We ran DFT-PBE on cubic SiSn [No. 225] (-0.75% (001) biaxial strain) (remark: without LO-TO splitting) and found that its highest-frequency Γ mode without LO–TO splitting is 196 cm-1.
When wurtzite cadmium monosulfide [No. 186] (-1.6% (0001) biaxial strain) is calculated with DFT-PBE (remark: without LO-TO splitting), the highest-frequency Γ mode without LO–TO splitting is 288 cm-1. When CdS (F-43m) is measured, the highest zone-centre phonon is 246 cm⁻¹ (film, 4.1 nm, 100 K, in situ resonant Raman).
When monoclinic In2Al2PSbAs2 [No. 5] is calculated with DFT-PBE, the crystal density is 4.498 g/cm³, the avg. NN distance r_NN is 2.505 Å, the cell parameter a is 13.31 Å, the lattice parameter b is 6.020 Å, the lattice parameter c is 6.023 Å and the β (conventional cell) is 116.2 degrees.
When rhombohedral zinc cadmium tin oxide (ZnCdSn2O6) [No. 146] (under uniaxial strain of +2.4% in the [0001] direction) is calculated with DFT-PBE, the avg. transverse strain ε_T is -0.436 %.